First-principles data

Crystal, Symmetry, System, Theory, Remark, Result, experiment
C14H20MnN2S10, "P-1, no. 2", -, HSE06+D3(BJ), -, calculated band gap 2.3 eV, -
AlBPSb, "Pm, no. 6", -3% biaxial strain in the (001) plane, r²SCAN, -, mean density of states in a window of roughly ±0.2 eV centred on EF 0.167 states/eV per atom; elastic strain energy 17.59 meV per atom; average in-plane stress (σxx + σyy)/2 (tensile > 0) -4.510 GPa, -
Sr3Cr2O8, "R-3m, no. 166", -, r²SCAN, -, atomic volume 14 Å^3/atom, volume 13.89 Å³/atom (diffraction)
Li2ReCl6, "P-31m, no. 162", -, r2SCAN+rVV10, not the ground state, atomic volume 21 Å^3/atom, -
Ga3B2As4Sb, Cm, -, GGA-PBEsol, -, E_form 0.0 eV atom⁻¹, -
CBr3F3Ge, "C2/m, no. 12", at 2 GPa, PET-OMat-S+D3(BJ) (machine-learned potential), -, atomic volume 21 Å^3/atom, -
ZnSnBi2, Pmmn, -, GGA-PBEsol, -, mean density of states in a window of roughly ±0.2 eV centred on EF 0.475 states/eV per atom, -
Li7Cu, "Cmmm, no. 65", -, LDA, -, mean density of states in a window of roughly ±0.2 eV centred on EF 0.393 states/eV per atom, -
AuH4WNTe4, I-4, -, r2SCAN+D3(BJ), -, atomic volume 21 Å^3/atom, -
CuAuLi8, "I41/a, no. 88", +0.5% biaxial strain in the (001) plane, LDA+SOC, -, atomic volume 15 Å^3/atom, -
NbSe2Cl2, -, "ultrathin sheet, -1% uniaxial strain in its plane, at right angles to a shortest lattice vector", HSE12, -, calculated band gap 2.5 eV, -
WMo2Co2, "I4mm, no. 107", -, r²SCAN, -, mean density of states in a window of roughly ±0.2 eV centred on EF 0.518 states/eV per atom; spin polarization near the Fermi level -43.48 %; maximum spin magnetic moment on a single atom 1.280 μ_B, -
silicon(IV) oxide, "P212121, no. 19", -1% biaxial strain in the (010) plane, HSE06, -, calculated band gap 7.6 eV, "unstrained SiO2 (α-quartz, P3121): band gap 8.9 eV"
Sc4C3, "I-43d, no. 220", "+1.5% biaxial strain in the (001) plane, other dimensions held", PET-OMat-S+D3(BJ) (machine-learned potential), -, elastic strain energy 4.431 meV per atom; average in-plane stress (σxx + σyy)/2 (tensile > 0) 3.299 GPa, -
TaAlW2Mo2, "I4/mmm, no. 139", -, PET-OMat-S (machine-learned potential), -, K0 224 GPa, -
CuGaSi2O6, R3, at 20 GPa, HSE06, -, calculated band gap 3.2 eV, -
KHfS2, "R-3m, no. 166", -, PET-OMAD-S (machine-learned potential), -, E_form -1.5 eV atom⁻¹, -
Co3Cu, P-6m2, +0.8% biaxial strain in the (0001) plane, MEAM (force field), -, elastic strain energy 1.423 meV per atom; average in-plane stress (σxx + σyy)/2 (tensile > 0) 2.506 GPa, -
In2B3N4As, "Imm2, no. 44", -, TASK, -, mean density of states in a window of roughly ±0.2 eV centred on EF 0.183 states/eV per atom, -
ZrIrCuAl, "P-43m, no. 215", -, LDA, -, R(589 nm) 42.55 %; refractive index at 589 nm 3.491; extinction coefficient k at 589 nm 2.034; refractive index at 193 nm 1.697; extinction coefficient k at 193 nm 2.533, -
IrPtGe2Si2, R-3m, -, MACE-MPA-0 (machine-learned potential), -, atomic volume 17 Å^3/atom, -
CaC2-type yttrium dicarbide, -, -2% uniaxial strain along [110], HSE06, -, atomic volume 14 Å^3/atom, unstrained YC2 (I4/mmm): volume 13.95 Å³/atom (diffraction)
rhodium monosilicide, "C2/m, no. 12", -, TPSS, -, mean density of states in a window of roughly ±0.2 eV centred on EF 0.205 states/eV per atom; Fermi velocity averaged over the Fermi surface 4.132 10⁵ m/s, -
Rb2KHg3Bi2, "R-3m, no. 166", -, MACE-MPA-0 (machine-learned potential), without LO-TO splitting, highest-frequency Γ mode without LO–TO splitting 93 cm^-1, -